With DFT (PBE), we obtain for μ-Ta₇Co₆ a computed band gap of 0.00 eV.
In experiments on unstrained InSb (cubic, F-43m), the band gap is 0.18 eV (300 K). Calculations on wurtzite InSb (P6₃mc) ((11-20) plane strained biaxially by -0.5%) with DFT (PBE) yield a computed band gap of 0.00 eV.
Calculations on tetragonal Al2 Ba1 Hf1 O6 (P4/mmm) (constrained to the SrAl₂HfO₆ lattice) with DFT (PBE) yield a computed band gap of 2.25 eV.
In experiments on unstrained GaN (hexagonal, P63mc), the band gap is 3.4 eV. With GLLB-SC, we obtain for wurtzite GaN (+0.5% [11-20] uniaxial strain) a computed band gap of 2.86 eV.
Calculations on orthorhombic ordered GeSe₀.₅Te₀.₅ (Pmn2₁) (+3.38% [001]/[010] shear strain) with r2SCAN meta-GGA yield a computed band gap of 0.50 eV.
Experiment gives unstrained CaTe (Fm-3m) an optical gap of 4.1 eV. With HSE06@PBE, we obtain for rock-salt CaTe (Fm-3m) (-2% uniaxial strain along [001]) a computed band gap of 2.27 eV.
With HSE06@PBE, we obtain for Al3B5N8 (Pmm2) a computed band gap of 4.83 eV.
Calculations on rhombohedral Au1 Bi1 Te2 (R3m) with r2SCAN meta-GGA yield a computed band gap of 0.00 eV.
Calculations on a nanosheet of Cl1 Sc1 Te1 (uniaxial strain of +1% parallel to the shortest primitive vector) with HSEsol yield a computed band gap of 2.93 eV.
Calculations on Ti2Ag (I4/mmm) with r2SCAN meta-GGA yield a computed band gap of 0.00 eV.
Calculations on monoclinic Ir1 Pt1 Si2 (P2₁/m) ((001) plane strained biaxially by -0.75%) with revTPSS yield a computed band gap of 0.00 eV.
With HSE06 hybrid DFT, we obtain for tetragonal Al1 H4 Tl1 (I4/mcm) a computed band gap of 0.62 eV.
Calculations on orthorhombic ordered Mg₀.₅Zn₀.₅Se (Cmmm) with revPBE+D3(BJ) yield a computed band gap of 1.89 eV.
Calculations on FeNiO2 (C2/m) (+1% uniaxial strain along [010], other dimensions held) with DFT-LDA yield a computed band gap of 0.00 eV.
Calculations on rhombohedral Co1 Ni4 Si10 (R-3m) (-2.25% [0001] uniaxial strain) with r2SCAN meta-GGA yield a computed band gap of 0.00 eV.
In experiments on In2O3 (Ia-3), the band gap is 2.8 eV (cubic, direct). Calculations on bixbyite In2O3 (Ia-3) with optB88-vdW yield a computed band gap of 0.90 eV.